Calculated properties

r²SCAN run on PtGe [C2/m], at 2 GPa finished: volume = 18 Å³/atom; vs measured: PtGe (Pnma) at ambient pressure: volume = 16.08 Å³/atom (diffraction)
r²SCAN run on Zr2CoSi2 [C2/m], -3% uniaxial strain along [100] finished: volume = 16 Å³/atom
GGA-PBEsol run on Cd3HgS4Sn4 [Cm, #8] finished: volume = 24 Å³/atom
GGA-PBEsol run on Ba2IrO6Pd [Fm-3m, #225] (remark: not the ground state; doubtful) finished: volume = 13 Å³/atom
N12 run on scandium oxysulphide [P-3m1, #164], -3% axial strain in the [0001] direction finished: volume = 13 Å³/atom; vs measured: unstrained Sc2O2S (P63/mmc): volume = 13.43 Å³/atom (diffraction)
r²SCAN run on geikielite (magnesium titanium trioxide) [R-3, #148], -3.6% axial strain in the [1-100] direction finished: volume = 10 Å³/atom; vs measured: unstrained MgTiO3 (R-3): volume = 10.25 Å³/atom (diffraction)
r²SCAN+rVV10 run on Ra2S3Sr [Immm, #71] finished: volume = 33 Å³/atom
r²SCAN run on AuBaPb3 [I4mm, #107] finished: volume = 32 Å³/atom
r²SCAN run on Al2B2GaSb5 [R3m, #160] finished: volume = 25 Å³/atom
vdW-DF3-opt1 run on PtS3Te3Zr2 [Cm, #8] finished: volume = 24 Å³/atom
HSE run on Cu2CdSnSSe3 [Cm], +1% uniaxial strain along [010] finished: volume = 24 Å³/atom
PET-MAD-S 1.6 (machine-learned potential) run on GaIn4P4Sb [Imm2, #44] finished: volume = 26 Å³/atom
MACE-MPA-0 (machine-learned potential) run on PrScSi [I4/mmm, #139] finished: volume = 25 Å³/atom
r²SCAN run on β-Ga2O3 [C2/m], -0.8% uniaxial strain along [100] finished: volume = 11 Å³/atom; vs measured: unstrained Ga2O3 (C2/m): volume = 10.44 Å³/atom (273 K, diffraction)
GGA-PBEsol run on Al2As4BGa [P3m1, #156] finished: volume = 20 Å³/atom
optB88-vdW run on Br5Li3Tl2 [C2/m, #12], ε_biax = -0.5% in the (001) plane finished: volume = 27 Å³/atom